DFT results

Task: estimate the PBEsol result for CdBe₄S₃Se₂ in R3m.
Answer: volume 17 Å3/atom

Task: estimate the PBE+D3(BJ) result for rhombohedral Sb₂Se₃.
Answer: volume 26 Å3/atom
In the lab, Sb2Se3 (Pnma) shows a volume of 27.09 Å³/atom (diffraction).

Task: estimate the PW91 result for HgAlInSe₄ in C2.
Answer: volume 29 Å3/atom

Q: What does vdW-DF-C09 give for alpha-MoO3 in Pnma?
A: The volume is 12 Å3/atom.
In the lab, it shows a volume of 12.68 Å³/atom (293 K, diffraction).

Q: What does PBEsol give for W₂MoCrN₄ in Cm?
A: The volume is 10 Å3/atom.

Task: estimate the PET-OMAD-S (machine-learned potential) result for MgTaNbO6 in P-421m.
Answer: volume 11 Å3/atom

Task: estimate the PBEsol result for Y₂ScGaAlN₅ in Cm.
Answer: volume 12 Å3/atom

Task: estimate the PET-OMat-S (machine-learned potential) result for Mg2AsI in P3m1.
Answer: volume 27 Å3/atom

Task: estimate the PBE result for Nb₃B₂ in P4/mbm.
Answer: volume 13 Å3/atom

Task: estimate the PBEsol result for Li₉P₂N in R3̄m.
Answer: volume 16 Å3/atom

Task: estimate the MEAM (force field) result for Co2Pd in I4/mmm.
Answer: volume 12 Å3/atom

Q: What does PBE+D3(BJ) give for AlOCl in Pmmn?
A: The volume is 15 Å3/atom.
As measured, it has a volume of 16.71 Å³/atom (diffraction).